Calculated properties

trigonal AcMnTeO6 (space group P-31c) by PBEsol -> mean atomic volume 14 Å³/atom
Cd2SSe (space group P3m1), +2.25% shear strain between [11-20] and [1-100] by PBEsol -> average electron effective mass 0.08 m0
C6H8N2O2 (space group P21/c), at 4 GPa by r²SCAN+rVV10 -> average electron effective mass 2.20 m0
cubic NiRu7 (space group Fm-3m) by WC -> average DOS within approximately ±0.2 eV of the Fermi level 0.934 states/eV per atom
monoclinic Sn2VSe5S (space group Cm) by r²SCAN+D3(BJ) -> mean atomic volume 24 Å³/atom
tetragonal LaCuSb2O7Cl (space group P4/mmm), at 12 GPa by PBEsol (remark: doubtful: the average over energy may be far from the value at the Fermi level itself, and can even change the other way) -> average DOS within approximately ±0.4 eV of the Fermi level 0.317 states/eV per atom
Pb5SnS5Se (space group P3m1) by HSE12 -> calculated band gap Eg 0.6 eV
hexagonal Dy3Li3Si2Ge (space group P-62m), on the lattice of Dy3Ag3Si2Ge by HSE06 -> average DOS within approximately ±0.2 eV of the Fermi level 0.062 states/eV per atom, degree of spin polarisation around EF 19.64 %, maximum local spin moment 5.043 μB
chalcopyrite AgAlSe2, -0.5% uniaxial strain along [001] by MACE-MPA-0 (machine-learned potential) -> mean atomic volume 25 Å³/atom [measured: unstrained AgAlSe2 (I-42d): volume 23.83 Å³/atom (diffraction)]
orthorhombic In5AlP3Sb3 (space group Amm2), +1.6% uniaxial strain along [010] by LDA -> average DOS within approximately ±0.4 eV of the Fermi level 0.387 states/eV per atom
1T-TiSe2 (space group P-3m1) by r²SCAN+rVV10 -> average DOS within approximately ±0.2 eV of the Fermi level 0.225 states/eV per atom, average Fermi velocity 3.196 10⁵ m/s, relative energy vs. the R-3m polymorph -4.65 meV per atom
monoclinic Hf4N3 (space group C2/m) by r²SCAN -> mean atomic volume 13 Å³/atom
trigonal YScAu2Pb2 (space group P3m1) by PET-MAD-S 1.6 (machine-learned potential) (remark: without LO-TO splitting) -> maximum zone-center phonon frequency (no LO-TO splitting) 183 cm-1
tetragonal LaPtAs (space group I4_1md) by r²SCAN -> average DOS within approximately ±0.2 eV of the Fermi level 0.412 states/eV per atom, G_VRH 41.35 GPa, E_Hill 110.7 GPa, second-order elastic constant C11 169.8 GPa, second-order elastic constant C12 75.66 GPa, second-order elastic constant C13 83.78 GPa
MgBe3Ge4P8 (space group C2), -1.5% biaxial strain in the (001) plane by TASK -> calculated band gap Eg 1.4 eV
rhombohedral ordered Ge0.5Si3.5C (space group R3m) by r²SCAN -> average DOS within approximately ±0.2 eV of the Fermi level 0.069 states/eV per atom
trigonal Mg2Hg4SSe5 (space group P3m1), -3% biaxial strain in the (0001) plane by SevenNet-l3i5 (machine-learned potential) -> mean atomic volume 28 Å³/atom
rhombohedral TiCr4Mo2 (space group R-3m) by PBEsol -> mean atomic volume 13 Å³/atom
hexagonal PbCN2 (space group P6_3/mmc) by HSE06 -> calculated band gap Eg 1.4 eV
tetragonal Mn4N3 (space group I4/mmm) by r²SCAN (remark: doubtful: it includes the strain energy of another functional's geometry) -> ΔEf -0.4 eV per atom
orthorhombic Pb3HgSe2Te2 (space group Amm2) by WC -> calculated band gap Eg 0.2 eV
monoclinic SrScAgTe3 (space group C2/m) by MACE-MPA-0+D3(BJ) (machine-learned potential) -> B0 42 GPa
hexagonal CaSb (space group P6_3/mmc), +1.5% biaxial strain in the (0001) plane by HSE06 -> calculated band gap Eg 0.0 eV
C54 TiSi2, +1.5% shear strain between [100] and [001] by r²SCAN -> ⟨dNN⟩ 2.526 angstrom, shortest bond length from Ti to its first coordination sphere 2.539 angstrom, maximum first-shell Ti–neighbour separation r_max 2.781 angstrom